Simulation summary

* beta-MgCl2 (P-3m1): r²SCAN+rVV10 calculated direct band gap 6.33 eV [lab value: MgCl2 (R-3m): band gap = 9.2 eV]
* Sc2Se2S (Immm): r²SCAN calculated direct band gap 1.33 eV
* Ca5Ge2N6 (C2/c): r²SCAN calculated direct band gap 2.70 eV
* paraelectric SbSI (Pnma): r²SCAN+rVV10 calculated direct band gap 1.97 eV, calculated band gap with SOC 1.66 eV [lab value: smallest direct gap = 1.88 eV (paraelectric, along c, 298 K, E parallel to c, absorption edge), band gap = 1.89 eV (paraelectric orthorhombic Pnma, single crystal, 300 K, optical absorption spectroscopy)]
* RbMgI3 (Pnma): r²SCAN+rVV10 calculated direct band gap 3.87 eV, calculated band gap with SOC 3.64 eV
* Ba6TeSe3S2 (C2/m): r²SCAN+rVV10 calculated direct band gap 2.12 eV, calculated band gap with SOC 1.89 eV
* IrSbS (Pca21): r²SCAN calculated direct band gap 1.83 eV, calculated band gap with SOC 1.27 eV
* ZnAl2Se2S2 (C2): r²SCAN calculated direct band gap 3.11 eV